Calculated properties

Calculations on monoclinic Ag3In3BiSb (Pm) with PET-MAD-S 1.6 (machine-learned potential) yield a GH of 11.34 GPa, a Hill-averaged Young's modulus of 31.67 GPa, a Poisson's ratio (Voigt–Reuss–Hill average) of 0.397, an aggregate compressional wave velocity VP of 2.803 km s⁻¹, a transverse sound velocity vt of the polycrystalline aggregate of 1.159 km s⁻¹ and an elastic-constant Debye temperature TD of 134.3 K.
Calculations on tetragonal La2PdCuSb4 (P-4m2) with PET-MAD-S 1.6 (machine-learned potential) yield a GH of 20.76 GPa, a Hill-averaged Young's modulus of 56.19 GPa, a C11 of 104.3 GPa, a C12 of 40.90 GPa, a C13 of 49.59 GPa and a C33 of 86.07 GPa.
With PET-MAD-S 1.6 (machine-learned potential), we obtain for trigonal ordered ZnS0.25Se0.5Te0.25 (P3m1) a GH of 28.80 GPa, a Hill-averaged Young's modulus of 74.36 GPa, a C11 of 98.30 GPa, a C12 of 42.06 GPa, a C13 of 33.82 GPa and a C33 of 118.6 GPa.
Experimentally, BeTe (F-43m) has a C11 of 89 GPa (film, Raman frequencies of folded acoustic phonons). Calculations on B3 beryllium telluride with PET-OMAD-S (machine-learned potential) yield a GH of 38.43 GPa, a Hill-averaged Young's modulus of 94.54 GPa, a C11 of 94.59 GPa, a C12 of 40.26 GPa, a C44 of 48.49 GPa and a Poisson's ratio (Voigt–Reuss–Hill average) of 0.230.
With EAM (force field), we obtain for Cu3Au-type PdCu3 (on the lattice of AuCu3) a GH of 22.68 GPa, a Hill-averaged Young's modulus of 63.73 GPa, a C11 of 122.7 GPa, a C12 of 106.0 GPa, a C44 of 43.17 GPa and a Poisson's ratio (Voigt–Reuss–Hill average) of 0.405.
Calculations on Sn4GeSi7 (Cm) with PET-OMat-S (machine-learned potential) yield a GH of 34.28 GPa, a Hill-averaged Young's modulus of 85.80 GPa, a Poisson's ratio (Voigt–Reuss–Hill average) of 0.251, a HV (empirical estimate) of 5.177 GPa, an aggregate compressional wave velocity VP of 5.050 km s⁻¹ and a transverse sound velocity vt of the polycrystalline aggregate of 2.911 km s⁻¹.
With PET-OMat-S (machine-learned potential), we obtain for Ga2Al3As4Sb (R3m) a GH of 35.51 GPa, a Hill-averaged Young's modulus of 88.69 GPa, a C11 of 110.3 GPa, a C12 of 34.17 GPa, a C13 of 29.58 GPa and a C33 of 122.5 GPa.
With GGA-PBE, we obtain for tetragonal ordered HgSe0.5Te0.5 (P-4m2) (remark: doubtful) a GH of 11.15 GPa, a Hill-averaged Young's modulus of 30.44 GPa, a C11 of 57.73 GPa, a C12 of 22.84 GPa, a C13 of 32.65 GPa and a C33 of 46.65 GPa.
Calculations on orthorhombic CoNiGeSi (Pmm2) with SevenNet-l3i5 (machine-learned potential) yield a GH of 45.72 GPa, a Hill-averaged Young's modulus of 125.6 GPa, a Poisson's ratio (Voigt–Reuss–Hill average) of 0.374, an aggregate compressional wave velocity VP of 5.556 km s⁻¹, a transverse sound velocity vt of the polycrystalline aggregate of 2.492 km s⁻¹ and an elastic-constant Debye temperature TD of 362.4 K.
Calculations on In2AlP2Sb (I4mm) with PET-OMat-S (machine-learned potential) yield a GH of 27.65 GPa, a Hill-averaged Young's modulus of 71.26 GPa, a C11 of 112.5 GPa, a C12 of 40.82 GPa, a C13 of 31.00 GPa and a C33 of 82.58 GPa.
Calculations on monoclinic ordered In0.8Al0.2Sb (Cm) with PET-OMat-S (machine-learned potential) yield a GH of 19.08 GPa, a Hill-averaged Young's modulus of 49.39 GPa, a Poisson's ratio (Voigt–Reuss–Hill average) of 0.294, a HV (empirical estimate) of 2.881 GPa, an aggregate compressional wave velocity VP of 3.557 km s⁻¹ and a transverse sound velocity vt of the polycrystalline aggregate of 1.921 km s⁻¹.
Calculations on SiGe (R-3m) with AM05 yield a GH of 56.10 GPa, a Hill-averaged Young's modulus of 136.4 GPa, a C11 of 162.4 GPa, a C12 of 43.54 GPa and a C13 of 34.31 GPa.
Calculations on rhombohedral Mg2PI (R3m) with PBE+D3(BJ) yield a GH of 10.48 GPa, a Hill-averaged Young's modulus of 28.03 GPa, a C11 of 65.35 GPa, a C12 of 35.57 GPa and a C13 of 10.65 GPa.
With GGA-PBE, we obtain for tetragonal LLTO (LaLiTi2O6) a GH of 85.47 GPa, a Hill-averaged Young's modulus of 221.3 GPa, a C11 of 321.5 GPa, a C12 of 88.59 GPa and a C13 of 123.4 GPa.
In the lab, Sn3N4 (γ, spinel, Fd-3m) shows a shear modulus of 64 GPa (nanoindentation). Calculations on cubic tin(IV) nitride (I-43d) with GGA-PBEsol yield a GH of 39.47 GPa, a Hill-averaged Young's modulus of 101.0 GPa, a C11 of 96.96 GPa, a C12 of 65.70 GPa and a C44 of 72.01 GPa.
With PET-OMAD-S (machine-learned potential), we obtain for trigonal InGa2P3 (P3m1) a GH of 36.60 GPa, a Hill-averaged Young's modulus of 93.87 GPa, a C11 of 125.8 GPa, a C12 of 46.40 GPa, a C13 of 39.70 GPa and a C33 of 143.8 GPa.
With MACE-MPA-0 (machine-learned potential), we obtain for cubic FeCr2Te4 (Fd-3m) a GH of 18.69 GPa, a Hill-averaged Young's modulus of 48.87 GPa, a C11 of 61.79 GPa, a C12 of 32.52 GPa, a C44 of 22.02 GPa and a Poisson's ratio (Voigt–Reuss–Hill average) of 0.307.
With PET-OMat-S+D3(BJ) (machine-learned potential), we obtain for orthorhombic ordered W0.75Mo0.25Se1.5Te0.5 (Pmm2) a GH of 34.81 GPa, a Hill-averaged Young's modulus of 86.06 GPa and a Poisson's ratio (Voigt–Reuss–Hill average) of 0.236.
Calculations on trigonal B8P3As2Sb3 (P3m1) with PET-MAD-S 1.6 (machine-learned potential) yield a GH of 108.6 GPa, a Hill-averaged Young's modulus of 256.9 GPa, a C11 of 288.7 GPa, a C12 of 69.08 GPa, a C13 of 35.84 GPa and a C33 of 358.3 GPa.
Calculations on InN (F-43m) with DFT-LDA yield a GH of 54.82 GPa, a Hill-averaged Young's modulus of 146.5 GPa, a C11 of 187.0 GPa, a C12 of 129.5 GPa, a C44 of 84.34 GPa and a Poisson's ratio (Voigt–Reuss–Hill average) of 0.336.
In the lab, Ag (Fm-3m) shows a shear modulus of 30 GPa (polycrystal, annealed, commercial purity), a Young's modulus of 83 GPa (polycrystal, annealed, commercial purity), a C11 of 122.2 GPa (single crystal), a C12 of 90 GPa (fcc, single crystal), a C44 of 46.1 GPa (A1, single crystal, 298 K, adiabatic) and a Poisson's ratio of 0.37 (fcc, 298 K). With GFN1-xTB (tight binding), we obtain for face-centered cubic elemental silver a GH of 21.70 GPa, a Hill-averaged Young's modulus of 61.18 GPa, a C11 of 131.3 GPa, a C12 of 104.0 GPa, a C44 of 29.62 GPa and a Poisson's ratio (Voigt–Reuss–Hill average) of 0.410.
With GGA-PBE, we obtain for KSrBr3 (P4/mbm) a GH of 6.97 GPa, a Hill-averaged Young's modulus of 18.42 GPa, a C11 of 22.20 GPa, a C12 of 17.14 GPa and a C13 of 7.79 GPa.
Calculations on tetragonal VMoC2 (P4/mmm) with PET-MAD-S 1.6 (machine-learned potential) yield a GH of 141.0 GPa, a Hill-averaged Young's modulus of 360.8 GPa, a C11 of 440.7 GPa, a C12 of 262.8 GPa, a C13 of 119.7 GPa and a C33 of 566.7 GPa.
With SevenNet-l3i5 (machine-learned potential), we obtain for RuCo2PtSi8 (P4/mmm) (remark: doubtful: it relaxed to a cell whose proportions differ from the given one's by over 8%) a GH of 33.26 GPa, a Hill-averaged Young's modulus of 93.48 GPa, a C11 of 201.4 GPa, a C12 of 127.6 GPa, a C13 of 157.3 GPa and a C33 of 204.2 GPa.
With revPBE, we obtain for tetragonal ordered InSb0.5P0.5 (P-4m2) (remark: doubtful) a GH of 20.53 GPa, a Hill-averaged Young's modulus of 53.02 GPa, a C11 of 68.84 GPa, a C12 of 26.58 GPa, a C13 of 31.39 GPa and a C33 of 64.33 GPa.
With SevenNet-l3i5 (machine-learned potential), we obtain for Al5PAs2Sb2 (Imm2) a GH of 26.69 GPa, a Hill-averaged Young's modulus of 69.82 GPa, a Poisson's ratio (Voigt–Reuss–Hill average) of 0.308, a HV (empirical estimate) of 4.031 GPa, an aggregate compressional wave velocity VP of 5.149 km s⁻¹ and a transverse sound velocity vt of the polycrystalline aggregate of 2.713 km s⁻¹.
With PET-OMat-S (machine-learned potential), we obtain for Ni3Ru2Al3 (Pmm2) a GH of 60.48 GPa, a Hill-averaged Young's modulus of 163.6 GPa, a Poisson's ratio (Voigt–Reuss–Hill average) of 0.352, an aggregate compressional wave velocity VP of 5.921 km s⁻¹, a transverse sound velocity vt of the polycrystalline aggregate of 2.830 km s⁻¹ and an elastic-constant Debye temperature TD of 407.0 K.
With GGA-PBEsol, we obtain for monoclinic ordered In0.5Sc0.5N (Cm) a GH of 41.17 GPa and a Hill-averaged Young's modulus of 112.2 GPa.
With GFN1-xTB (tight binding), we obtain for In8P5As3 (Pm) a GH of 21.24 GPa and a Hill-averaged Young's modulus of 57.22 GPa.
Calculations on cubic Cs2NaAlF6 (Fm-3m) (on the lattice of Cs2NaFeF6) with CHGNet 0.3.0 (machine-learned potential) yield a GH of 8.02 GPa, a Hill-averaged Young's modulus of 21.99 GPa, a C11 of 30.60 GPa, a C12 of 27.45 GPa, a C44 of 19.80 GPa and a Poisson's ratio (Voigt–Reuss–Hill average) of 0.371.
With MACE-MPA-0 (machine-learned potential), we obtain for Ti4Cr4CN7 (Amm2) a GH of 87.81 GPa, a Hill-averaged Young's modulus of 226.0 GPa, a Poisson's ratio (Voigt–Reuss–Hill average) of 0.287, an aggregate compressional wave velocity VP of 7.024 km s⁻¹, a transverse sound velocity vt of the polycrystalline aggregate of 3.841 km s⁻¹ and an elastic-constant Debye temperature TD of 615.7 K.
Calculations on trigonal AuGaBi2 (P3m1) with PET-OMat-S (machine-learned potential) yield a GH of 3.34 GPa, a Hill-averaged Young's modulus of 9.73 GPa, a C11 of 39.84 GPa, a C12 of 32.77 GPa, a C13 of 32.84 GPa and a C33 of 69.98 GPa.